isotropic Eliashberg theory in r2SCAN gives tetragonal Ag3 Cd4 Ti2 V7 (P4/mmm) (spin-orbit: if heavy) a superconducting critical temperature Tc (isotropic Migdal–Eliashberg, r2SCAN, with any spin–orbit coupling correction) of 23.1 K. strained cells' levels (r2SCAN, without spin-orbit coupling) predicts that LiCuAsP3 (P-1) (temperature: 600, bands: hse06, carriers: holes, doping: 19) has a hole deformation potential of 1.4 eV. HSE predicts that rhombohedral O8 Sr3 V2 (R-3m) has a ΔHf of -2.95 eV per atom. r2SCAN+rVV10 gives orthorhombic B4 Mo1 Y1 (Pbam) a ρ of 5.99 g/cm3, a signed distance to the hull of all other phases (positive above) of -42 meV per atom and an E_coh per atom of 6.61 eV per atom. Ziman's formula (on r2SCAN's electron-phonon coupling, with PBEsol's spin-orbit correction) predicts that trigonal Hf2 N1 (P-3m1) (spin-orbit: if heavy) has a relative increase in electron-phonon resistivity with temperature at 300 K in r²SCAN (spin-orbit correction included, if any) of 0.390 % per K. r2SCANh gives orthorhombic Al1 Li1 O4 Ti1 (P2_12_12_1) a magnetization M of 0.00 μB/atom. r²SCAN gives rhombohedral O3 Rb2 Sn2 (R-3m) a volume of 23.3 Å^3/atom. As measured, it has a volume of 23.07 Å³/atom (diffraction). r²SCAN gives orthorhombic Bi1 Cs1 Sn1 (Cmc2_1) a ΔHf of -0.35 eV per atom. r2SCAN+rVV10 predicts that FeAsSe (P21/c) has a calculated VBM–CBM gap of 0.96 eV. When it is measured, the band gap is 0.6 eV (arsenopyrite type, ceramic, thermal gap, from resistivity at 600-900 K, resistivity vs temperature). r2SCAN+rVV10 gives tetragonal Al2 Cs1 Ga2 Sb3 Te2 (P-4m2) a ρ of 4.95 g/cm3, a signed distance to the hull of all other phases (positive above) of 26 meV per atom and an E_coh per atom of 3.28 eV per atom. r²SCAN gives the orthorhombic Cu1 Ga1 Si1 Y1(061) surface (Cmcm) a work function Φ of 4.29 eV. r²SCAN predicts that hexagonal Ge2 In3 Mg3 (P6_3/mcm) has a magnetization M of 0.00 μB/atom. Boltzmann equation in PET-OMat, on a structure that the potential relaxed and DFT didn't predicts that CsRbNi2Cr3O12 (P213) (temperature: 300) has a MLIP-BTE ⟨κ_lat⟩ at 300 K of 0.76 W/m-K, a maximum directional lattice thermal conductivity κ_lat at T = 300 K (BTE with MLIP force constants) of 0.76 W/m-K, a min. principal κL (300 K, BTE, MLIP) of 0.76 W/m-K, a max-to-min anisotropy ratio of the phonon thermal conductivity at 300 K from BTE calculations with a machine-learned force field of 1.00, an average lattice thermal conductivity without isotope scattering at 300 K from the Boltzmann transport equation with a machine-learned interatomic potential of 0.76 W/m-K and a mode-averaged relative phonon linewidth ⟨Γ/ω⟩ (MLFF + BTE, 300 K) of 7.03 %. Boltzmann equation in PET-MAD, on a structure that the potential relaxed and DFT didn't, with Hg's mass set to 111 predicts that tetragonal Hg1 Sn1 Te4 Zn1 (P-42_1m) (temperature: 300, mass of: Hg, mass: 111.0) has an orientationally averaged κph at T = 300 K from the BTE with a machine-learned force field and an artificial mass for one element of 1.61 W/m-K, a maximum directional κ_lat at T = 300 K from the phonon BTE with an ML potential and an artificial mass for one element of 1.72 W/m-K, a phonon thermal conductivity κph in the lowest-κ direction at 300 K, from the Boltzmann equation with an ML potential and a modified mass for one element of 1.56 W/m-K, a ratio of maximum to minimum directional lattice thermal conductivity at 300 K from the Boltzmann transport equation with a machine learning potential and a modified atomic mass for one element of 1.10, a directionally averaged lattice thermal conductivity of the isotopically pure crystal at 300 K from the Boltzmann transport equation using a machine-learned interatomic potential, with a modified mass for one element of 1.63 W/m-K and a mean relative phonon linewidth at 300 K (BTE, machine-learning potential, one element's mass changed) of 1.97 %. r²SCAN gives BeGa4S7 (Imm2) a bulk modulus K of 49 GPa. linear response in r2SCAN predicts that Sc2O (I41/amd) has an electron-phonon interaction constant λ of 0.27. r2SCAN+rVV10 gives trigonal C4 K3 S1 (P3m1) a ρ of 1.69 g/cm3, a signed distance to the hull of all other phases (positive above) of 38 meV per atom, an E_coh per atom of 5.05 eV per atom and a D(EF) of 0.16 per eV per atom. r2SCAN+U predicts that orthorhombic Cu1 La1 O3 (Cmme) has a ΔHf of -2.24 eV per atom. r2SCAN+U predicts that monoclinic Co1 Fe3 O16 Rh8 (Cm) has a bulk modulus K of 197 GPa. r2SCAN, from the optical spectrum gives hexagonal Ca9 Pd1 (P6_3/mcm) (wavelength: 633, thickness: 10) a Drude plasma frequency of 2.21 eV. r²SCAN gives the monoclinic Ba2 Ga2 La1 Lu1 O8(110) surface (P2_1) a surface energy per unit area of 1.10 J/m2. r²SCAN predicts that the tetragonal Mg1 Pt5 Si1(111) surface (P4/mmm) has a work function Φ of 4.95 eV. r²SCAN gives the tetragonal O4 Pt2 Zr1(101) surface (I4_1/a) a surface energy per unit area of 0.92 J/m2. r2SCAN+U predicts that Mn2VO6 (P42/mnm) has a ρ of 4.99 g/cm3 and a signed distance to the hull of all other phases (positive above) of 16 meV per atom.